formula; symmetry; system; expt.; method; remark; theoretical electronic band gap [eV]
strontium aluminum indium oxide (Sr6AlInO2); Fm-3m, no. 225; -; -; r2SCAN-L; -; 0.0
wurtzite-derived Mg2PN3; -; -; band gap 5.0 eV (powder, diffuse reflectance); RS-DDH; -; 5.8
chromium vanadium phosphide (CrV3P4); Pm, no. 6; +1% (001) biaxial strain; -; HSE06; -; 0.0
intermetallic LaPdZn; Pnma, no. 62; under uniaxial strain of +2% in the [001] direction, other dimensions fixed; -; HSE06; -; 0.0
magnesium beryllium selenide (MgBe3Se4); P-43m, no. 215; -; -; B1WC; -; 3.6
zinc gallium sulfide (ZnGa2S4); P-3m1, no. 164; -; -; HSE06+D3; -; 1.6
AsS2; C2/m, no. 12; -; -; mTASK; -; 1.7
potassium ytterbium oxide (KYbO2); R-3m, no. 166; -; -; HSE06; 4f levels left out; 5.7
Al4Ga2P5As; P3m1, no. 156; -; -; evGW@r2SCAN; -; 2.2
C8H8OS2; P-1, no. 2; +1% (001) biaxial strain; -; GW (G₀W₀@r2SCAN); -; 4.0
Sc2CI2; P-3m1, no. 164; under biaxial strain of -1.5% in the (0001) plane, other dimensions fixed; -; M06-SX; -; 0.7
ordered Cd0.375Hg0.625O; P1, no. 1; -; -; LDA; -; 0.6
NbTaCaBaO6; F-43m, no. 216; lattice parameters set to BaSrTaNbO6 values; -; HSE06; -; 0.0
tungsten telluride (WTe3); Cmcm, no. 63; lattice parameters set to NbTe3 values; -; HSE06; -; 0.0
platinum bismuth antimonide (Pt16BiSb); C2/m, no. 12; -; -; HSEsol; -; 0.0
delafossite CoPdO2; -; [0001] axis strained uniaxially by +2%; unstrained CoPdO2 (R-3m): band gap 0 eV (a metal, no gap); HSE06; -; 0.0